{"formula": "Pb2ScTaS6", "sg": "Pmna", "xc": "DFT (r2SCAN)", "remark": "doubtful: it includes the strain energy of another functional's geometry", "energy per atom referenced to the C2/m atomic arrangement [meV per atom]": 21.88}
{"formula": "WMoS2Se2", "sg": "P-6m2", "case": "+1% biaxial strain in the (0001) plane, other dimensions held", "lab value": "WMoS2Se2 (alloy, P63/mmc): optical gap = 1.74 eV (nanostructure, UV-Vis absorbance)", "xc": "r2SCAN+D3(BJ)", "calculated electronic band gap [eV]": 0.38}
{"formula": "InAlN2", "sg": "P3m1", "case": "biaxial ε∥ = -0.5%, (0001) plane", "xc": "DFT (PBEsol)", "remark": "without LO-TO splitting", "highest phonon wavenumber at q = 0 (without LO–TO splitting) [1/cm]": 712}
{"formula": "TlRbNiF4", "sg": "I4mm", "xc": "DFT (PBEsol)", "formation energy per atom [eV/atom]": -2.00}
{"formula": "Co2Ni2SiGe3", "sg": "Pm", "case": "biaxial ε∥ = +0.8%, (001) plane", "xc": "DFT-LDA", "D(E) averaged from about 0.2 eV below to about 0.2 eV above EF [states/eV per atom]": 0.363, "energy relative to the unstrained structure [meV per atom]": 1.464, "avg. in-plane stress (+ = tension) [GPa]": 2.330}
{"formula": "Na3LiBr4", "sg": "P-43m", "xc": "DFT (PBE)", "cell volume per atom [Å^3/atom]": 33.3}
{"formula": "LaCo2As2", "sg": "I4/mmm", "case": "on the lattice of LaPd2As2", "lab value": "unstrained LaCo2As2 (I4/mmm): saturation moment per atom = 0.2 μB (single crystal, 2 K, magnetization against field)", "xc": "DFT (PBE)", "net magnetization [μB per atom]": 0.40}
{"formula": "Mg2ZnN2", "sg": "I4/mmm", "xc": "DFT (PBE)", "calculated smallest direct gap [eV]": 0.511}
{"formula": "CoNiSi4", "sg": "R-3m", "case": "+1% biaxial strain in the (10-10) plane", "xc": "DFT (PBEsol)", "cell volume per atom [Å^3/atom]": 12.8}
{"formula": "Cu3Zn3P4", "sg": "P-43m", "xc": "PET-OMAD-S (machine-learned potential)", "cell volume per atom [Å^3/atom]": 16.2}
{"formula": "CdHgS2", "sg": "Pmm2", "case": "biaxial ε∥ = -3%, (100) plane", "xc": "Stillinger-Weber (force field)", "cell volume per atom [Å^3/atom]": 24.1}
{"formula": "Cu3Se2", "sg": "Cmm2", "lab value": "Cu3Se2 (P-421m): volume = 17.54 Å³/atom (diffraction)", "xc": "DFT (PBE)", "remark": "doubtful: it relaxed to a cell whose proportions differ from the given one's by over 8%", "cell volume per atom [Å^3/atom]": 17.9}
{"formula": "NiAg", "sg": "R-3m", "xc": "DFT (PBEsol)", "D(E) averaged from about 0.2 eV below to about 0.2 eV above EF [states/eV per atom]": 0.993, "average band velocity magnitude at EF [10⁵ m/s]": 3.226, "largest on-site spin moment [μB]": 0.312}
{"formula": "Ag6CSe", "sg": "P-6m2", "xc": "AM05", "D(E) averaged from about 0.2 eV below to about 0.2 eV above EF [states/eV per atom]": 0.279}
{"formula": "PbSi2Ge3", "sg": "Cm", "case": "using the SnSi2Ge3 cell parameters", "xc": "DFT (PBEsol)", "D(E) averaged from about 0.4 eV below to about 0.4 eV above EF [states/eV per atom]": 0.095}
{"formula": "YPdSn", "sg": "F-43m", "xc": "r2SCAN+rVV10", "cell volume per atom [Å^3/atom]": 23.9}
{"formula": "Al4P2AsSb", "sg": "Pmm2", "case": "+3% [001] uniaxial strain", "xc": "DFT (PBEsol)", "lowest Γ-point phonon frequency excluding acoustic modes (imaginary reported as negative) [1/cm]": 65.36}
{"formula": "bismuth trisulfide (Bi2S3)", "case": "two-dimensional structure, using the Bi2Se3 cell parameters", "xc": "PBEsol+D3(BJ)", "ionization energy [eV]": 6.39}
{"formula": "Lu4In4AlGaN10", "sg": "Pm", "xc": "DFT (r2SCAN)", "remark": "doubtful: it includes the strain energy of another functional's geometry", "formation energy per atom [eV/atom]": -0.87}
{"formula": "Sn4S5Se3", "case": "two-dimensional structure, under an in-plane biaxial strain of +4.8%", "xc": "DFT (r2SCAN)", "remark": "doubtful", "ionization energy [eV]": 6.82}
{"formula": "W2SSe3", "case": "sheet", "xc": "DFT (r2SCAN)", "length of lattice vector a [Å]": 3.282, "length of lattice vector b [Å]": 5.681, "mean nearest-neighbour distance [Å]": 2.472, "out-of-plane distance between the outermost atoms [Å]": 3.378, "shortest bond length from Se to its first coordination sphere [Å]": 2.529, "maximum distance from Se to its first-shell neighbors [Å]": 2.545}
{"formula": "CsRbClI", "sg": "P4mm", "xc": "DFT-LDA", "remark": "doubtful", "hole effective mass (harmonic mean over directions) [m_0]": 1.174}
{"formula": "Mg2CdZnO4", "sg": "P3m1", "case": "ordered, space group P3m1, 40% unlike pairs", "xc": "SevenNet-0 (machine-learned potential)", "cell volume per atom [Å^3/atom]": 13.4}
{"formula": "SnWO5", "sg": "Pm", "case": "at 5 GPa", "xc": "DFT (PBEsol)", "cell volume per atom [Å^3/atom]": 12.9}
{"formula": "ScInN2", "sg": "C2/m", "case": "biaxial ε∥ = +2%, (001) plane", "xc": "PET-MAD-S 1.6 (machine-learned potential)", "cell volume per atom [Å^3/atom]": 12.3}
{"formula": "PbGePAs", "sg": "R3m", "case": "at 2 GPa", "xc": "PBE+D3(BJ)", "remark": "doubtful: the gap is so narrow that the bands may be crossed or inverted", "calculated electronic band gap [eV]": 0.02}
{"formula": "PtNiSi2", "sg": "Pmc21", "case": "-2.4% [010] uniaxial strain", "xc": "DFT (PBEsol)", "D(E) averaged from about 0.2 eV below to about 0.2 eV above EF [states/eV per atom]": 0.218, "energy relative to the unstrained structure [meV per atom]": 4.523, "uniaxial normal stress (compression negative) [GPa]": -4.628}
{"formula": "TaPtS4", "sg": "P2/m", "case": "P = 1 GPa", "xc": "r2SCAN+D3(BJ)", "cell volume per atom [Å^3/atom]": 19.4}
{"formula": "Ta2RuNiSi2", "sg": "R-3m", "xc": "DFT (PBE)", "remark": "doubtful: it includes the strain energy of another functional's geometry", "formation energy per atom [eV/atom]": -0.09}
{"formula": "demicheleite-(Br) (BiSBr)", "sg": "Pnma", "case": "-4.5% biaxial strain in the (100) plane", "lab value": "unstrained BiSBr (Pnma): volume = 26.00 Å³/atom (diffraction)", "xc": "revPBE+D3(BJ)", "cell volume per atom [Å^3/atom]": 24.6}
{"formula": "WSiC2", "sg": "P3m1", "xc": "DFT (PBEsol)", "remark": "without LO-TO splitting", "highest phonon wavenumber at q = 0 (without LO–TO splitting) [1/cm]": 828}
{"formula": "SiO2", "sg": "Fd-3m", "lab value": "SiO2 (P42/mnm): highest zone-centre phonon = 966.2 cm⁻¹ (Raman)", "xc": "DFT (PBE)", "remark": "without LO-TO splitting", "highest phonon wavenumber at q = 0 (without LO–TO splitting) [1/cm]": 1177}